Computed values

At the DFT (LDA) level, InBPAs (space group P2221) shows a volume of 18.4 Å³/atom.

According to MACE-MPA-0 (machine-learned potential), CdZnMn4O8 (space group F222) (+1.5% biaxial strain in the (001) plane) (remark: doubtful) has a volume of 12.2 Å³/atom.

According to PET-MAD-S 1.6 (machine-learned potential), Ti₂TaHfSi₄ (space group Pmmm) has a minimum optical phonon frequency ω_min at the Γ point (imaginary modes negative) of -88.81 cm⁻¹.

At the DFT-PBE level, RuCoNiSi₆ (space group I4mm) shows a density of states N(E) averaged over approximately EF ± 0.2 eV of 0.374 states/eV per atom.

According to PET-OMat-S+D3(BJ) (machine-learned potential), Ru₄Ge₃Si (space group R3) has a minimum optical phonon frequency ω_min at the Γ point (imaginary modes negative) of 120.6 cm⁻¹.

At the PW91 level, Fe₂SeTe (space group P3̄m1) shows a spin polarization P close to the Fermi level of -50.34 % and a largest atomic spin magnetic moment of 3.162 μB.

At the DFT-PBE level, HfWCrC3 (space group P3m1) shows a ⟨ρλ⟩ (orientational average) of 24.06 10⁻¹⁶ Ω m², a ρλ perpendicular to the c-axis of 25.36 10⁻¹⁶ Ω m² and an out-of-plane (c-axis) ρλ product of 21.82 10⁻¹⁶ Ω m².

At the SevenNet-l3i5+D3(BJ) (machine-learned potential) level, Sc₅AlN₆ (space group P2/m) (remark: without LO-TO splitting) shows a top zone-centre optical mode of 736 cm⁻¹.

According to DFT-PBE, WMoN₂ (space group P3m1) has a density of states N(E) averaged over approximately EF ± 0.4 eV of 0.398 states/eV per atom.

According to LAK, Be₁₂Hf (space group I4/mmm) has a density of states N(E) averaged over approximately EF ± 0.4 eV of 0.178 states/eV per atom.

At the r2SCAN+rVV10 level, manganese monogermanide (space group P2₁3) (remark: doubtful: it includes the strain energy of another functional's geometry) shows a formation energy of -0.10 eV per atom.

According to TPSS, Ge₄SSe₇ (space group C2) has a CBM effective mass of 1.17 m_0.

According to rev-vdW-DF2, Ge₂SbGaTe₅ (space group P3m1) (at 2 GPa) has a (V − V0)/V0 of -4.306 %.

According to DFT-PBEsol, Si₃Ge₃N₈ (space group R3) has a CBM effective mass of 0.36 m_0.

According to DFT-PBE, In₃GaTe₂Se₂ (space group F222) (+1.5% biaxial strain in the (010) plane) has a maximum distance from In to its first-shell neighbors of 3.595 Å and a strain perpendicular to the (010) plane of -0.985 %.

At the DFT-PBEsol level, Pb2HfTiO6 (space group Pmm2) (+1% biaxial strain in the (100) plane, other dimensions held) shows a strain-induced change in total energy of 2.006 meV per atom and a mean in-plane stress σ∥ (positive = tensile) of 2.752 GPa.

At the MACE-MPA-0 (machine-learned potential) level, NaLiLu₂O₄ (space group I4̄m2) shows a C44 of 71.53 GPa.

At the DFT-r2SCAN level, HfTi₃N₂ (space group Pmn2₁) (+2.4% biaxial strain in the (001) plane, other dimensions held) shows a density of states N(E) averaged over approximately EF ± 0.4 eV of 0.499 states/eV per atom, a strain-induced change in total energy of 21.24 meV per atom and a mean in-plane stress σ∥ (positive = tensile) of 10.54 GPa.

At the DFT-PBE level, Ag₅Ti₂F₁₃ (space group C2/m) (+1% biaxial strain in the (001) plane) shows a strain-induced change in total energy of 0.583 meV per atom and a mean in-plane stress σ∥ (positive = tensile) of 0.651 GPa.

According to DFT-PBEsol, MnCoPd₃Pt₃ (space group Pmm2) has a net spin moment of 0.96 μB per atom.

According to DFT-r2SCAN, InGa₂AsSb₂ (space group I4̄m2) (-0.5% uniaxial strain along [100]) has a volume of 28.7 Å³/atom.

At the revPBE level, Al₂PAs (space group R3̄m) (+1% biaxial strain in the (0001) plane) shows a volume of 17.9 Å³/atom.

At the DFT-PBE level, Be₃MgO₄ (space group Amm2) shows a density of 2.792 g/cm^3, an average nearest-neighbour interatomic distance of 1.669 Å, an a-axis length of 2.831 Å, a length of lattice vector b of 6.755 Å, a length of lattice vector c of 7.174 Å and a mean distance d_avg of the 4 nearest atoms from the Mg site of 1.902 Å.

At the DFT-r2SCAN level, zinc monoxide shows a volume of 11.9 Å³/atom. Measurements on it find a volume of 11.90 Å³/atom (293 K, diffraction).

At the DFT-HSE06 level, Co2WMoO8 (space group P2) shows a net spin moment of 0.50 μB per atom.

According to PBE+D3(BJ), CuBiH₄ (space group Cmmm) has a density of states N(E) averaged over approximately EF ± 0.2 eV of 0.219 states/eV per atom.

At the LAK level, MgZrOs₂C₄ (space group P4mm) (+2% biaxial strain in the (110) plane) shows a density of states N(E) averaged over approximately EF ± 0.2 eV of 0.461 states/eV per atom.

At the DFT-PBEsol level, Au₃Sn (space group Fm3̄m) (on the lattice of Au3Pb) shows a minimum optical phonon frequency ω_min at the Γ point (imaginary modes negative) of 66.69 cm⁻¹.

According to DFT-r2SCAN, CrNbS₂O₁₀ (space group P4) (remark: doubtful: the cells may be in different spin or electronic states, so their differences needn't come from the stated change) has a net spin moment of 0.16 μB per atom.

At the DFT-r2SCAN level, HfWTi₂O₈ (space group Cm) shows a density of states N(E) averaged over approximately EF ± 0.4 eV of 0.315 states/eV per atom.

At the DFT-PBEsol level, NbFeCo₃Cu₃ (space group P4̄m2) shows a net spin moment of 0.56 μB per atom.

At the DFT-PBE level, B2 AlRu shows a volume of 13.5 Å³/atom. Experiment gives it a volume of 13.39 Å³/atom (diffraction).